DFT results

We ran r2SCAN on a neutral Cd vacancy in Ba2CdAs2 (space group Cmc21) and found that its ΔM<sub>tot</sub> per vacancy is 0.00 μ_B.
We ran the RPA on formation and cohesion (on r2SCAN's orbitals) on hexagonal manganese monoarsenide and found that its E<sub>coh</sub> (RPA) is 3.01 eV/atom.
We ran G₀W₀@r2SCAN, with the vacuum from r2SCAN on the (110) facet of cubic perovskite lanthanum gallium oxide (remark: the crystal distorts in a learned potential) and found that its EA (G0W0, most stable surface) is 2.63 eV and its G₀W₀ ionization energy (IE) of the lowest-energy facet is 7.67 eV.
We ran r2SCAN on Mg4O(AsO4)2 (space group P21/c) and found that its density ρ is 3.63 g cm⁻³, its ΔE vs. competing phases is 24 meV/atom and its energy of cohesion is 4.86 eV/atom.
When a neutral cadmium monovacancy in CdMg<sub>2</sub>TeSe<sub>2</sub> (space group Cmc2<sub>1</sub>) (Cd-rich) is calculated with r2SCAN+rVV10, the formation energy is 3.29 eV.
When hafnium tungstate (HfW<sub>2</sub>O<sub>8</sub>) (space group P2/c) is calculated with HSE06, the calculated minimum direct band gap is 5.00 eV, the calculated band-gap energy (incl. SOC) is 4.84 eV, the density ρ is 8.05 g cm⁻³ and the ΔE vs. competing phases is 60 meV/atom.
When ordered MgTe<sub>0.5</sub>Se<sub>0.5</sub> (space group R3m) is calculated with r2SCAN+rVV10, the density ρ is 3.58 g cm⁻³, the ΔE vs. competing phases is 38 meV/atom and the energy of cohesion is 3.42 eV/atom.
When Ti<sub>2</sub>PbO<sub>5</sub> (space group Pmmn) is calculated with r2SCAN, the STH level depth is 1.37 eV and the hole self-trapping energy is 0.49 eV.
When gallium at an interstitial site in pyrochlore cadmium pyrotantalate is calculated with the study of a defect (r2SCAN, against HSE06's band edges), the ΔE<sub>f</sub> of the defect at midgap under optimal growth conditions for its formation is -1.34 eV and the formation energy of the interstitial with the Fermi level at midgap, referenced to the pure element is -2.39 eV.
We ran r2SCAN+rVV10 on Cd<sub>2</sub>SrAs<sub>2</sub> (space group P-3m1) and found that its density ρ is 6.04 g cm⁻³, its ΔE vs. competing phases is -92 meV/atom and its energy of cohesion is 2.93 eV/atom.
When the selenium self-interstitial in AgSbSe (space group Pnma) is calculated with r2SCAN+rVV10, against HSE06's band edges, the acceptor transition level relative to the valence band maximum is 0.50 eV and the depth of the defect's deepest level from the nearer band edge is 0.11 eV.
When InZn<sub>3</sub>Ni<sub>6</sub> (space group P2<sub>1</sub>/m) is calculated with PBEsol, the atomic volume is 11.9 Å³ per atom.
In the lab, BaCeO3 (Pnma) shows a formation enthalpy of -1690 kJ/mol (298.15 K, solution calorimetry in HCl + KI). We ran r2SCAN+rVV10 on barium cerium oxide (BaCeO<sub>3</sub>) (space group Pm-3m) and found that its enthalpy of formation is -3.43 eV/atom.
We ran r2SCAN on GaNi<sub>2</sub>Tb<sub>6</sub> (space group Immm) (remark: 4f moments left out) and found that its net magnetic moment μ is 0.00 μ_B/atom.
When BiSc6Te5 (space group C2/m) is calculated with r2SCAN+rVV10, the elongation of the Wulff shape is 1, the degree of flatness of the equilibrium particle shape is 1, the area-averaged γ of the equilibrium crystal shape (ECS) is 0.58 J/m^2, the 5 nm particle formation energy is -1.085 eV/atom and the Wadell sphericity of the Wulff polyhedron is 0.81.
When interstitial Be in Sc4HfN5 (space group Immm) is calculated with r2SCAN, the single-atom beryllium binding energy in the host is -3.73 eV, the ΔV on adding one Be atom is 6.0 Å3 and the difference in total cell magnetic moment (with minus without one interstitial Be atom) is 0.00 μ_B.
When AgSmO<sub>2</sub> (space group R-3m) is calculated with HSE06 (remark: 4f levels left out), the calculated minimum direct band gap is 4.25 eV and the calculated band-gap energy (incl. SOC) is 3.84 eV.
When ZnCu2GeSe2S2 (alloy, I-4) is measured, the band gap is 1.69 eV (film, external quantum efficiency edge). When ZnCu<sub>2</sub>GeSe<sub>2</sub>S<sub>2</sub> (space group C2) is calculated with HSE06, the calculated minimum direct band gap is 1.46 eV and the calculated band-gap energy (incl. SOC) is 1.41 eV.
We ran r2SCAN on LaRu4Sb12 (space group Im-3) and found that its shear modulus is 57 GPa and its Young modulus is 144 GPa.
We ran r2SCAN on Ga<sub>8</sub>Cu<sub>3</sub>Lu<sub>3</sub> (space group Immm) and found that its density ρ is 9.05 g cm⁻³, its ΔE vs. competing phases is 3 meV/atom, its energy of cohesion is 3.85 eV/atom and its electronic DOS g(E<sub>F</sub>) is 0.30 per eV per atom.
When Ga<sub>3</sub>LaBaO<sub>7</sub> (space group Cmm2) is calculated with DD-r2SCANH with spin-orbit coupling, the calculated energy gap is 6.51 eV.
When the (100) facet of TiGeO<sub>4</sub> (space group Cmmm) is calculated with G₀W₀@r2SCAN, with the vacuum from r2SCAN, the G0W0 ionization potential is 8.70 eV and the electron affinity χ at the G_0W_0 level is 5.51 eV.
We ran r2SCAN+rVV10 on boron disulfide (BS<sub>2</sub>) (space group P2<sub>1</sub>/c) and found that its enthalpy of formation is -0.45 eV/atom.
When the (120) facet of ordered CdTe<sub>0.2</sub>Se<sub>0.8</sub> (space group I-4) is calculated with r2SCAN+rVV10, the IP is 5.84 eV.
We ran HSE06 on dolomite-type BaSnB<sub>2</sub>O<sub>6</sub> and found that its enthalpy of formation is -2.48 eV/atom.
When beryllium replacing aluminum in Al<sub>2</sub>HgTe<sub>4</sub> (space group I-4) is calculated with the study of a defect (r2SCAN+rVV10, along one configuration coordinate), the Huang–Rhys parameter S of the defect center is 17.9 and the width of the acceptor-related luminescence band at room temperature is 0.354 eV.
We ran r2SCAN, against HSE06's band edges on gold at an interstitial site in perovskite GaYO<sub>3</sub> and found that its donor depth below E<sub>c</sub> is 1.22 eV, its acceptor transition level relative to the valence band maximum is 4.59 eV and its depth of the defect's deepest level from the nearer band edge is 1.98 eV.
When the (0001) facet of Al<sub>8</sub>BC<sub>5</sub> (space group R-3m) is calculated with RPA, on RPBE's structures, the RPA adsorption energy of CO is -1.12 eV.
When the (110) facet of HgAg<sub>2</sub>GeTeS<sub>3</sub> (space group Cm) is calculated with r2SCAN+rVV10, the surface energy γ is 0.42 J/m^2.
We ran RPBE on the (010) facet of CrB-type GaLa and found that its RPBE adsorption energy of O is -1.63 eV, its ΔE<sub>ads</sub>(CO) at the RPBE level is -0.96 eV and its DFT-RPBE adsorption energy of atomic oxygen minus that of CO is -0.68 eV.
When a neutral selenium monovacancy in InBi<sub>3</sub>Se<sub>6</sub> (space group R3m) is calculated with HSE06+D3, the ΔM<sub>tot</sub> per vacancy is 0.00 μ_B.
We ran r2SCAN+rVV10 on ordered Hf<sub>0.25</sub>Ti<sub>0.75</sub>O<sub>2</sub> (space group P-1) and found that its density ρ is 6.17 g cm⁻³, its ΔE vs. competing phases is 40 meV/atom and its energy of cohesion is 7.15 eV/atom.